First-principles data

Gd2 Ge3 Zn6 (P-62m) / r²SCAN / largest atomic magnetic moment: 7.11 μ_B / saturation magnetization: 0.00 T / Fermi-level spin polarization magnitude: 0.00 % / min(E_non-FM) − EFM: -13 meV per magnetic atom
Al1 Fe14 Si1 (P4/mmm) / r²SCAN / largest atomic magnetic moment: 2.81 μ_B / saturation magnetization: 2.20 T / Fermi-level spin polarization magnitude: 36 % / min(E_non-FM) − EFM: 100 meV per magnetic atom
Mo1 O16 Sn11 Sr4 (P1) / r²SCANh (remark: the magnetic order is undecided) / largest atomic magnetic moment: 0.81 μ_B / saturation magnetization: 0.00 T / min(E_non-FM) − EFM: -1 meV per magnetic atom
Fe2CoAl4 (C2/m) / r²SCAN / largest atomic magnetic moment: 2.18 μ_B / saturation magnetization: 0.00 T / Fermi-level spin polarization magnitude: 0.00 % / min(E_non-FM) − EFM: -56 meV per magnetic atom
Cu1 O6 Sr2 Te1 (I4/m) / r²SCAN+rVV10 (remark: the magnetic order is undecided) / largest atomic magnetic moment: 0.69 μ_B / saturation magnetization: 0.09 T / min(E_non-FM) − EFM: 0.0 meV per magnetic atom [experiment: ordered moment = 0.69 μB (for Cu, at 1.5 K, by neutron diffraction)]
Ag8 In7 Pt1 Se8 Te8 (P1) / r²SCAN+rVV10 / largest atomic magnetic moment: 0.17 μ_B / saturation magnetization: 0.00 T / min(E_non-FM) − EFM: -6 meV per magnetic atom
beta-Co2SiO4 / r²SCAN / largest atomic magnetic moment: 2.57 μ_B / saturation magnetization: 0.00 T / min(E_non-FM) − EFM: -50 meV per magnetic atom [experiment: Co2SiO4 (orthorhombic, Pnma): ordered moment = 3.3 μB (for Co, 4.2 K)]
B7 C1 Fe8 Li16 O32 (C2) / HSE (remark: the magnetic order is undecided) / largest atomic magnetic moment: 3.79 μ_B / saturation magnetization: 0.02 T / min(E_non-FM) − EFM: -7 meV per magnetic atom